| compound | symmetry | case | functional | theoretical band gap [eV] | lab value |
|---|---|---|---|---|---|
| silicon monoarsenide (SiAs) | R-3m | - | HSEsol | 0.98 | SiAs (C2/m): band gap = 1.45 eV (powder, diffuse reflectance) |
| Al4N3As | P3m1 | at p = 3 GPa | PBEsol | 0.00 | - |
| La2CN2O2 | P-3m1 | - | PBEsol | 3.73 | - |
| AlInN2 | P3m1 | at p = 6 GPa | HSE06 | 2.21 | Al0.5In0.5N (alloy, wurtzite, P63mc): optical gap = 2.56 eV (film, sputtered on sapphire, degenerate n-type 10^20-10^21 cm-3, Burstein-Moss shifted) |
| rhombohedral potassium metaniobate | - | (11-20)-plane biaxial strain: +2.4%, cell clamped out of plane | r2SCAN | 2.95 | - |
| AlB3SbAs3 | Pm | - | HSE06 | 1.16 | - |
| GaPtBa | P-6m2 | - | rSCAN | 0.00 | - |
| PbHfO4 | Pmmm | at the lattice parameters of HfSnO4 | HSE06 | 2.52 | - |